Calculations on ordered Ga0.75Al0.25P0.25Sb0.75 (Cm) with PET-MAD-S 1.6 (machine-learned potential) yield a V/N of 26.7 Å³ per atom.

With PBE, we obtain for Cs2Pb2Cl3I3 (P-4m2) (at 1.5 GPa) a V/N of 42.2 Å³ per atom.

Calculations on ordered Ge0.75Si0.25O2 (P2) (+1% biaxial strain in the (001) plane) with PBE yield a V/N of 9.2 Å³ per atom.

Calculations on Y2Sc2BN5 (R3m) with PET-OMat-S (machine-learned potential) yield a V/N of 11.6 Å³ per atom.

With PET-OMAD-S (machine-learned potential), we obtain for Sr2NbTiO6 (P4/mmm) (+1.5% biaxial strain in the (001) plane) a V/N of 12.7 Å³ per atom.

When Bi (R-3m) is measured, the volume is 35.38 Å³/atom (diffraction). With PBEsol, we obtain for Bi (elemental bismuth) (Fm-3m) (remark: doubtful) a V/N of 30.2 Å³ per atom.

Calculations on IrPdSi2 (Pmn21) (+3% biaxial strain in the (001) plane) with PBEsol yield a V/N of 14.8 Å³ per atom.

Calculations on ordered Ge0.25Si0.75 (R3m) (-2.4% uniaxial strain along [0001]) with PBEsol yield a V/N of 20.3 Å³ per atom.

Calculations on Mo3TiS8 (P-6m2) with rev-vdW-DF2 yield a V/N of 18.2 Å³ per atom.

Calculations on Ta3SbO10 (Pm) with PBE yield a V/N of 14.1 Å³ per atom.

With rev-vdW-DF2, we obtain for SiGe2C (R3m) a V/N of 16.0 Å³ per atom.

Experiment gives Si3N4 (P63/m) a volume of 10.39 Å³/atom (200 K, diffraction). With r²SCAN, we obtain for gamma-trisilicon tetranitride a V/N of 8.3 Å³ per atom.

Measurements on MgF2 (P42/mnm) find a volume of 10.88 Å³/atom (diffraction). With PBE, we obtain for rutile magnesium difluoride a V/N of 11.3 Å³ per atom.

Calculations on Hf2ZrTaN4 (Cmmm) with PET-OMat-S (machine-learned potential) yield a V/N of 11.5 Å³ per atom.

With r²SCAN, we obtain for V2H (I41/amd) (-1% biaxial strain in the (001) plane) a V/N of 9.4 Å³ per atom.

With PBEsol, we obtain for CaTaO3 (Pm-3m) a V/N of 12.7 Å³ per atom.

With MACE-MPA-0 (machine-learned potential), we obtain for AgPt2BiO4 (I4/mmm) a V/N of 13.9 Å³ per atom.

With r²SCAN, we obtain for TlGa3AlSb5 (R3m) a V/N of 30.6 Å³ per atom.

With PBE, we obtain for ordered Ba0.8Sr0.2O (I4/mmm) a V/N of 21.3 Å³ per atom.

Calculations on CoPt2PdSi4 (Pm) (-1% biaxial strain in the (100) plane) with PBE yield a V/N of 14.2 Å³ per atom.

When CaC2 (P-1) is measured, the volume is 16.32 Å³/atom (diffraction). Calculations on calcium dicarbide-II with PET-OMAD-S+D3(BJ) (machine-learned potential) yield a V/N of 15.1 Å³ per atom.

Calculations on GeBi3SbTe7 (P3m1) (-1.2% biaxial strain in the (0001) plane) with r2SCAN+rVV10 yield a V/N of 32.8 Å³ per atom.

Calculations on ordered MgSn0.5Si0.5O3 (R3) with r2SCAN+D3(BJ) yield a V/N of 9.8 Å³ per atom.

With PBE+D4, we obtain for InBiOTe (P4/nmm) a V/N of 24.1 Å³ per atom.